Calculated properties

[rVV10+U] Al2ZnNiEu (I4mm): mean density of states in a window of roughly ±0.2 eV centred on EF = 0.678 states/eV per atom, spin polarization near the Fermi level = 4.93 %, maximum spin magnetic moment on a single atom = 6.689 μ_B
[RS-DDH] TlLiMg2Se4 (Cm): theoretical lowest direct bandgap = 1.642 eV
[PBEsol] Tl2MgSiTe4 (I-42m), ε_[100] = +1.5%, uniaxial: strain energy per atom = 0.562 meV/atom, uniaxial stress σ (positive in tension) = 0.394 GPa
[PBEsol] NaAg2ScCl6 (R-3): elastic constant C44 = 11.63 GPa, max. Γ phonon freq. (computed cell) = 280.7 cm^-1, excess enthalpy over a mechanical mixture of R-3 Na3ScCl6 and R-3 Ag3ScCl6 = -2.888 meV/atom, ν_VRH = 0.343, isotropic aggregate VP = 3.526 km/s, vt (polycrystal) = 1.723 km/s
[TM] Ta2NbWO6 (R3): heat of formation = -2.0 eV/atom
[MS-B86bl] CdTa2O6 (C2/m): atomic volume = 14 Å³/atom
[PBEsol+SOC] RaBaSe2 (P4/mmm), m/n superlattice, m = 1, n = 1: B0 = 39 GPa
[r²SCAN] Ga2AsSb (Pmm2), on the lattice of Al2AsSb: average nearest-neighbor distance ⟨dNN⟩ = 2.526 angstrom, mean bond length between the Ga site and its 4 nearest neighbours = 2.569 angstrom
[r²SCAN] BaSrHf3S8 (Cm): one-third of the trace of the high-frequency dielectric tensor = 5.602, long-wavelength index of refraction (isotropic average) = 2.367
[LDA] VHfCN (P4/nmm): mean density of states in a window of roughly ±0.2 eV centred on EF = 0.441 states/eV per atom
[HSE12s] Zn2SrSiAs (I4mm): mean density of states in a window of roughly ±0.2 eV centred on EF = 0.347 states/eV per atom
[HSE06] NaICl2 (P63/mmc): atomic volume = 33 Å³/atom
[TPSS] Al3Ga5Sb7As (Pm) (remark: doubtful: it includes the strain energy of another functional's geometry): heat of formation = -0.1 eV/atom
[BLYP] SrO2 (Cmcm): atomic volume = 18 Å³/atom [lab value: SrO2 (I4/mmm): volume = 13.76 Å³/atom (diffraction)]
[PBEsol+DMFT] MoV2S5Te (P3m1): largest long-lived d-shell local moment in the paramagnetic state = 0.668 μ_B, largest unscreened (instantaneous) d-shell local moment = 1.916 μ_B, quasi-particle mass in units of the bare band mass = 1.569
[sX-LDA] CuC4N3 (Ima2): theoretical VBM–CBM gap = 4.2 eV